Computed values

Task: estimate the PET-OMat-S (machine-learned potential) result for Ni3Sn4 (space group C2/m) ([010], [100] shear strain component = +1.2%) (remark: without LO-TO splitting).
Answer: ω_max(Γ) 239 cm⁻¹

Task: estimate the PBEsol result for Y3TiN4 (space group Cmmm) (remark: without LO-TO splitting).
Answer: ω_max(Γ) 627 cm⁻¹

Q: What does PBEsol give for HfZr2SiO8 (space group I-42m) (remark: without LO-TO splitting)?
A: The ω_max(Γ) is 828 cm⁻¹.

Task: estimate the PBEsol+D3(BJ) result for ICl (space group Cmcm) (remark: doubtful: it relaxed to a cell whose proportions differ from the given one's by over 8%; without LO-TO splitting).
Answer: ω_max(Γ) 265 cm⁻¹

Task: estimate the PBEsol result for WFe3 (space group Pm-3m) (remark: without LO-TO splitting).
Answer: ω_max(Γ) 269 cm⁻¹

Task: estimate the r2SCAN result for CdHe2HfF6 (space group Fm-3m) (remark: doubtful: two programs disagree under PBEsol; without LO-TO splitting).
Answer: ω_max(Γ) 656 cm⁻¹

Task: estimate the PBEsol result for CdHg3Te4 (space group I-42m) (remark: without LO-TO splitting).
Answer: ω_max(Γ) 150 cm⁻¹

Task: estimate the r2SCAN result for B2 RuAl ((110)-plane biaxial strain: -1.5%) (remark: without LO-TO splitting).
Answer: ω_max(Γ) 354 cm⁻¹

Q: What does rVV10 give for HfSn2S3Se3 (space group R3) (remark: without LO-TO splitting)?
A: The ω_max(Γ) is 301 cm⁻¹.

Q: What does PBEsol give for FeB2 (space group Pmmn) (fixed RuB2 cell) (remark: without LO-TO splitting)?
A: The ω_max(Γ) is 717 cm⁻¹.

Q: What does LDA give for L12 CrPt3 (space group Pm-3m) (remark: without LO-TO splitting)?
A: The ω_max(Γ) is 209 cm⁻¹.

Task: estimate the HSE06 result for Li2GaAlSe2S2 (space group C2) (fixed Li2InAlSe2S2 cell) (remark: without LO-TO splitting).
Answer: ω_max(Γ) 413 cm⁻¹

Task: estimate the LDA result for α-Sn (space group Fd-3m) (+1% biaxial strain in the (110) plane) (remark: without LO-TO splitting).
Answer: ω_max(Γ) 191 cm⁻¹
Experimentally, Sn (alpha-Sn, diamond structure, Fd-3m) has a highest zone-centre phonon of 197 cm⁻¹ (film, Raman spectroscopy).

Task: estimate the PBEsol result for Ti5NbAl2C4 (space group P3m1) (remark: without LO-TO splitting).
Answer: ω_max(Γ) 674 cm⁻¹

Q: What does r2SCAN give for CdZn3O4 (space group P-43m) (remark: without LO-TO splitting)?
A: The ω_max(Γ) is 526 cm⁻¹.

Q: What does PBEsol give for Ti3Cu4 (space group I4/mmm) (+1% [001] uniaxial strain) (remark: without LO-TO splitting)?
A: The ω_max(Γ) is 319 cm⁻¹.